First-principles data

Calculations on α-As2Te3 (C2/m) (-1% biaxial strain in the (001) plane) with r2SCAN+D3(BJ) (remark: without LO-TO splitting) yield a highest phonon wavenumber at q = 0 (without LO–TO splitting) of 204 cm-1. When unstrained As2Te3 (alpha, monoclinic, C2/m) is measured, the highest zone-centre phonon is 200 cm⁻¹ (powder, 300 K, Raman spectroscopy). With SCAN, we obtain for Li$_2$TeIBr$_5$ (Cm, no. 8) (remark: doubtful: it includes the strain energy of another functional's geometry) a ΔE$_{mix}$ vs. P$\bar{3}$1m Li$_2$TeI$_6$ and P$\bar{3}$1m Li$_2$TeBr$_6$ of 2.804 meV per atom. Calculations on SnSi6C (P-42m) with MACE-MPA-0 (machine-learned potential) yield a Voigt–Reuss–Hill shear modulus of 26.12 GPa, a Young's modulus (Voigt–Reuss–Hill average) of 70.10 GPa, an elastic tensor component C$_{11}$ of 106.9 GPa, an elastic tensor component C$_{12}$ of 71.18 GPa, an elastic tensor component C$_{13}$ of 58.86 GPa and an elastic tensor component C$_{33}$ of 84.70 GPa. Calculations on Ag$_2$TlBSe$_4$ (I$\bar{4}$, no. 82) with MACE-MPA-0 (machine-learned potential) yield a formation energy per atom of -0.15 eV per atom. Calculations on IBr3Cl4 (Pm) with rVV10 (remark: doubtful) yield a harmonic mean of the directional hole effective masses of 2.100 mₑ. With r2SCAN+rVV10, we obtain for Ca$_3$SeO$_6$ (R$\bar{3}$, no. 148) a formation energy per atom of -2.42 eV per atom. Calculations on ZrRhPdAu (Pmmm, no. 47) with rev-vdW-DF2 yield a DOS near E$_F$ (about ±0.2 eV) of 0.198 states/eV per atom and a mean magnitude of the group velocity on the Fermi surface of 3.594 10⁵ m/s. Calculations on Cu2ZnSnS4 (I-42m) (+0.75% uniaxial strain along [100]) with DFT-PBEsol (remark: without LO-TO splitting) yield a highest phonon wavenumber at q = 0 (without LO–TO splitting) of 342 cm-1. When unstrained Cu2ZnSnS4 (I-4) is measured, the highest zone-centre phonon is 352 cm⁻¹ (single crystal, polarised Raman scattering). Calculations on PtSeBr$_2$ (P2$_1$/m, no. 11) with rev-vdW-DF2 yield a lowest Γ-point phonon frequency excluding acoustic modes (imaginary reported as negative) of 47.66 cm-1. With MVS, we obtain for RuNi$_2$Zn$_3$ (P4/mmm, no. 123) a theoretical band gap E$_g$ of 0.00 eV. Calculations on CuAgCdSiS$_2$Te$_2$ (C2, no. 5) with DFT (LDA) (remark: doubtful: the gap is so narrow that the bands may be inverted) yield a harmonic mean of the directional hole effective masses of 0.518 mₑ. Calculations on Ga$_3$AlAsSb$_3$ (Pmm2, no. 25) with HLE17 (remark: doubtful: the gap is so narrow that the bands may be inverted) yield an electron band mass of 0.03 mₑ. With DFT-HSE06, we obtain for MgMoO$_4$ (I4$_1$/amd, no. 141) a theoretical E$_g$^dir of 5.197 eV. Measurements on MgMoO4 (C2/m) find a band gap of 4.97 eV (single crystal, optical absorption edge). With DFT-HSE06, we obtain for SrAuCuSi$_2$ (I$\bar{4}$m2, no. 119) a DOS near E$_F$ (about ±0.2 eV) of 0.264 states/eV per atom, a Voigt–Reuss–Hill shear modulus of 52.52 GPa, a Young's modulus (Voigt–Reuss–Hill average) of 132.0 GPa, an elastic tensor component C$_{11}$ of 159.9 GPa, an elastic tensor component C$_{12}$ of 31.16 GPa and an elastic tensor component C$_{13}$ of 68.76 GPa. Calculations on ZnO (P3m1, no. 156) (-1.2% biaxial strain in the (0001) plane) with DFT-r2SCAN (remark: without LO-TO splitting) yield a highest phonon wavenumber at q = 0 (without LO–TO splitting) of 573 cm-1. When ZnO (P63mc) is measured, the highest zone-centre phonon is 552 cm⁻¹ (the silent B1 mode, at 10 K, by inelastic neutron scattering, on a single crystal). Calculations on ZrInZn$_2$ (P4/mmm, no. 123) with DFT-HSE06 yield a volume of 18.4 Å3/atom. Calculations on C49-TiSi$_2$ (-1% biaxial strain in the (100) plane) with HISS yield a volume of 13.6 Å3/atom. Experimentally, unstrained TiSi2 (Fddd) has a volume of 14.14 Å³/atom (diffraction). Calculations on CaOs$_2$As$_2$ (I4/mmm, no. 139) with DFT-r2SCAN yield a phonon-limited in-plane resistivity ρ$_{ab}$ at 300 K of 49.99 μΩ·cm, a c-axis ρ$_e$-ph at 300 K of 28.97 μΩ·cm, a λ of 0.419 and an electronic MFP λ$_e$ (T = 300 K) of 5.947 nm. Calculations on YTiCu$_2$ (P4/mmm, no. 123) with PET-OMat-S (machine-learned potential) yield a bulk elastic modulus of 88 GPa. Calculations on Rb$_2$PtS$_2$ (Immm, no. 71) with DFT-r2SCAN yield a volume of 26.4 Å3/atom. In experiments on it, the volume is 26.33 Å³/atom (diffraction). With r2SCAN+rVV10, we obtain for Ba$_4$Li$_3$AgSb$_4$ (Imm2, no. 44) a volume of 31.4 Å3/atom. Calculations on WHf3CN3 (Amm2, #38) with DFT-HSE06 yield a theoretical band gap E$_g$ of 0.00 eV. Calculations on Ga$_2$S$_3$ (C2/m, no. 12) with r2SCAN+D3(BJ) yield a unit cell dimension a of 13.39 Å, a b of 3.688 Å, a unit cell dimension c of 9.171 Å, a calculated density of 3.485 g/cm³, a mean nearest-neighbor separation of 2.241 Å and an angle between the a and c axes of the conventional cell of 97.57 degrees. Experiment gives Ga2S3 (monoclinic, Cc) a density of 3.7 g/cm³ (298 K). With DFT-PBEsol, we obtain for BaGeF$_6$ (R$\bar{3}$m, no. 166) a formation energy per atom of -3.13 eV per atom.